Compound & Symmetry & System & Functional & Remark & Result & experiment \\
\hline
sodium iron bromide Na$_2$FeBr$_4$ & Cmmm, No. 65 & - & HSE06 & - & formation enthalpy -1.5 eV atom⁻¹ & - \\
zinc iron selenide Zn$_{25}$Fe$_2$Se$_{27}$ & Imm2, No. 44 & close pair & MACE-MPA-0 (machine-learned potential) & doubtful: the cells may differ in a second way, such as a distortion that only some of them made, so their differences needn't come from the stated change & E(pair) − E(isolated defects) -0.006 eV & - \\
Ta$_3$MoS$_6$Se$_2$ & Imm2, No. 44 & neutral Se self-interstitial (Se$_{i}$), 24-atom cell, from the pure elements & SOGGA & doubtful: it includes the strain energy of another functional's geometry & E$_{form}$ 1.1 eV & - \\
intermetallic HfCo$_4$Ga$_3$ & P4/mmm, No. 123 & Sc atom occupying a Hf lattice site (ScHf), 1 in 4 & MACE-MPA-0 (machine-learned potential) & - & substitution energy 0.0 eV & - \\
iron cobalt silicide Fe$_4$CoSi & - & (101)-oriented film, about 11 Å thick (on the ordered crystal's own axes), with Os for the outermost Fe & PBEsol & - & work function Φ 5.0 eV & - \\
magnetite (Fe3O4) & Fd-3m & Zr substituting for Fe (4-fold site), 1 in 12 & r2SCAN & - & DOS within ~0.4 eV of E$_F$ 0.447 states/eV per atom; spin polarisation in the vicinity of the Fermi level -99.99 %; total spin magnetic moment of the cell 50 Bohr magnetons; max. atomic spin moment m$_s$ 3.894 Bohr magnetons & - \\
hafnium telluride Hf$_5$Te$_4$ & I4/m, No. 87 & Mo atom occupying a Hf lattice site (MoHf) (12-fold site), 1 in 15 & r2SCAN & - & substitution energy 0.5 eV & - \\
tantalum molybdenum nitride TaMoN & P4/nmm, No. 129 & Se atom occupying a N lattice site (SeN), 25% Se & mBEEF & - & DOS within ~0.4 eV of E$_F$ 0.300 states/eV per atom & - \\
hafnium trisulfide & P2$_1$/m, No. 11 & Y atom occupying a Hf lattice site (YHf), 1 in 8 & r2SCAN+D3(BJ) & - & unit-cell parameter a 5.126 angstrom; cell parameter along the b axis 3.616 angstrom; c-axis length 9.063 angstrom; average distance from the dopant site to its 8 nearest neighbors 2.775 angstrom; relative change in volume per atom 2.213 % & - \\
Pb$_4$Sn$_3$Se$_2$Te$_5$ & Cm, No. 8 & neutral Te vacancy defect (VTe) (site 5 of 5), 42-atom cell & r2SCAN & - & calculated highest occupied to lowest unoccupied eigenvalue gap 0.082 eV & - \\
YbNi2AsP & Fmm2 & - & LDA & doubtful: it includes the strain energy of another functional's geometry & mixing enthalpy with respect to I4/mmm YbNi$_2$P$_2$ and I4/mmm YbNi$_2$As$_2$ 8.640 meV/atom & - \\
intermetallic TiNb$_3$Co$_8$Al$_4$ & Pm$\bar{3}$m, No. 221 & - & rSCAN & doubtful: it includes the strain energy of another functional's geometry & mixing enthalpy with respect to Fm$\bar{3}$m TiCo$_2$Al and Fm$\bar{3}$m NbCo$_2$Al 5.338 meV/atom & - \\
strontium titanate & R$\bar{3}$c, No. 167 & Ba atom occupying a Sr lattice site (BaSr), 1 in 8 & PBEsol & - & substitution energy 0.3 eV & - \\
intermetallic Ti$_3$Ir & Fm$\bar{3}$m, No. 225 & (110) surface plane, 11.0 Å film & HSE06 & - & calculated bandgap energy 0.0 eV & bulk Ti3Ir (Pm-3n): band gap = 0 eV (a metal, no gap) \\
Cd$_2$SnGeAs$_4$ & I$\bar{4}$2m, No. 121 & (100) surface plane, 14.7 Å film & HSE06 & doubtful: it includes the strain energy of another functional's geometry & surface energy γ 0.6 J/m² & - \\
strontium copper indium germanide Sr$_2$Cu$_4$InGe$_3$ & P$\bar{4}$m2, No. 115 & neutral Ge vacancy defect (VGe) (4-fold site), 30-atom cell, from the pure elements & OFR2 & doubtful: it includes the strain energy of another functional's geometry & E$_{form}$ 1.4 eV & - \\